| Formula | Symmetry | Case | measured | Theory | Remark | Volume [Å³/atom] |
|---|---|---|---|---|---|---|
| Hf2C | P-31m | - | - | SOGGA11 | - | 17 |
| NaInO2 | R-3m | - | - | PBEsol+U | - | 13 |
| cubic AgCa₃Sr | Pm3̄m | - | - | DFT (PBEsol) | - | 40 |
| tetragonal In₂Cu | P4/mmm | - | - | hybrid DFT (HSE06) | - | 22 |
| NbSnS2Se2 | P-6m2 | at 1.5 GPa | - | rVV10 | - | 22 |
| orthorhombic HgMgTeSe | Pmm2 | - | - | MS0 | - | 31 |
| monoclinic dialuminum tritelluride | Cc | at 2 GPa | - | DFT (PBEsol) | - | 29 |
| triclinic HfSr₄Ge₃O₁₂ | P1̄ | - | - | DFT (PBEsol) | - | 12 |
| triclinic Si₄Sn₃Ge | P1 | - | - | GFN1-xTB (tight binding) | - | 26 |
| tetragonal Si₅GeSn₄ | I4̄m2 | at 4 GPa | - | DFT (r2SCAN) | - | 25 |
| hexagonal NbCaB₄ | P6/mmm | - | - | PET-MAD-S 1.6 (machine-learned potential) | - | 10 |
| TiZrW2N4 | Amm2 | - | - | r²SCAN+SOC | - | 10 |
| monoclinic SnPb₂CaTe₄ | P2/m | +1.2% uniaxial strain along [001] | - | DFT (r2SCAN) | - | 34 |
| tetragonal RbKO | P4/nmm | - | - | DFT (PBEsol) | - | 23 |
| rhombohedral cesium hexafluoroaurate(V) | R3̄m | - | - | DFT (r2SCAN) | - | 19 |
| Hf2SiGe | Amm2 | - | - | optB88-vdW | - | 18 |
| MoTiSiGe3 | C2 | - | - | DFT (r2SCAN) | - | 15 |
| tetragonal SnHgCuAgTe₄ | I4̄ | - | - | optPBE-vdW | - | 34 |
| YAgTe2 | P2/m | - | - | DFT (PBEsol) | - | 30 |
| tetragonal CoAlB | P4/nmm | - | - | DFT-LDA | - | 10 |
| cubic TiZrBa₂O₆ | Fm3̄m | - | - | DFT (PBEsol) | - | 13 |
| orthorhombic CH₃Cl | Cmc2₁ | - | - | optB88-vdW | - | 11 |
| tetragonal beryllium selenide | P4₂/mnm | -1% uniaxial strain along [001] | - | GFN1-xTB (tight binding) | - | 18 |
| triclinic AsOF | P1̄ | at 2 GPa | - | rVV10 | - | 14 |
| tetragonal Ag₂BaSiSe₄ | I4̄2m | +0.5% biaxial strain in the (001) plane | - | DFT (r2SCAN) | - | 26 |
| cubic TaAlPb₂O₆ | Fm3̄m | -2% biaxial strain in the (001) plane | - | DFT (r2SCAN) | - | 12 |
| orthorhombic Cu₂GeSSe₂ | Cmc2₁ | +2.4% biaxial strain in the (010) plane | - | DFT (PBEsol) | - | 21 |
| cubic GaNiTa | F4̄3m | - | - | TPSS | - | 15 |
| tetragonal SnGeO₂ | P4mm | - | - | r²SCAN+rVV10 | - | 15 |
| tetragonal Zn₂AuSrGe | I4mm | - | - | DFT (r2SCAN) | - | 20 |
| tetragonal CuLa₂CaSr | P4/mmm | - | - | SG4 | - | 37 |
| monoclinic iron(II) diphosphate | C2/m | - | Fe2P2O7 (P21/c): volume 10.37 Å³/atom (296 K, diffraction) | CHGNet 0.3.0 (machine-learned potential) | doubtful: it relaxed to a cell whose proportions differ from the given one's by over 8% | 11 |